PBEsol predicts that Ga2Mg5Bi (I4/mmm, tetragonal) ((001) plane strained biaxially by -0.8%) has a calculated VBM–CBM gap of 0.0 eV.

OFR2 predicts that Ti6AlSn (Pmm2, orthorhombic) has a near-Fermi-level density of states (DOS, window half-width ≈ 0.2 eV) of 0.934 states/eV per atom.

SevenNet-0+D3(BJ) (machine-learned potential) predicts that lithium lutetium fluoride (P2/c, monoclinic) has an E_form of -3.8 eV/atom.

r2SCAN predicts that TiTaIrRu5 (Pmm2) has an E_form of -0.3 eV/atom.

SOGGA11 predicts that manganese ditelluride (Cmce, orthorhombic) has an optical reflectance for 589 nm light of 50.07 %, an index of refraction n for 589 nm light of 2.725, an optical extinction coefficient at a wavelength of 589 nm of 2.821, an index of refraction n for 193 nm light of 1.897 and an optical extinction coefficient at a wavelength of 193 nm of 1.495.

PBEsol predicts that Rh5Co (P-3m1, trigonal) ((0001) plane strained biaxially by -0.5%) has an average in-plane stress (tensile positive) of -3.253 GPa.

Experiment gives C2H2N2S2 (Pbca) a volume of 14.53 Å³/atom (296 K, diffraction). LDA gives C2H2N2S2 (Pbca) an atomic volume of 13 Å^3/atom.

HSE06 predicts that Fe5CoPd2Ni2 (P4/mmm) (+2% biaxial strain in the (001) plane, other dimensions held) (remark: doubtful: it relaxed to a cell whose proportions differ from the given one's by over 8%) has a calculated VBM–CBM gap of 0.0 eV.

LDA gives Ir5Co7 (P3m1, trigonal) (remark: not the ground state) a near-Fermi-level density of states (DOS, window half-width ≈ 0.4 eV) of 1.310 states/eV per atom, a spin polarization around the Fermi energy of 0.27 % and a maximum local spin moment of 1.576 μ_B.

BLYP gives La2YAg3O6 (C2/m, monoclinic) (remark: doubtful: it includes the strain energy of another functional's geometry) an E_form of -2.4 eV/atom.

HSE06+D3 predicts that C4Br4S3 (P-1, triclinic) (pressure: 3 GPa) has a calculated direct band gap of 2.498 eV and a direction-averaged hole mass m_h (harmonic mean) of 2.593 m_e.

MACE-MPA-0 (machine-learned potential) predicts that Pb2AuO2I (R-3m) has a K_0 of 50 GPa.

r2SCAN+D3(BJ) gives Ga7AlTe2Se6 (P3m1) (+2% uniaxial strain along [1-100]) a calculated direct band gap of 1.038 eV.

MGGAC gives VNbO4 (P-4m2, tetragonal) a total magnetic moment per atom of 0.3 μ_B/atom.

MACE-MPA-0 (machine-learned potential) gives CoRuNi2Cu8 (I4/mmm, tetragonal) a K_0 of 150 GPa.

Experiment gives Pb2MgWO6 (Pnma) a volume of 12.88 Å³/atom (diffraction). SevenNet-l3i5 (machine-learned potential) gives lead magnesium tungstate (P21/c, monoclinic) an atomic volume of 13 Å^3/atom.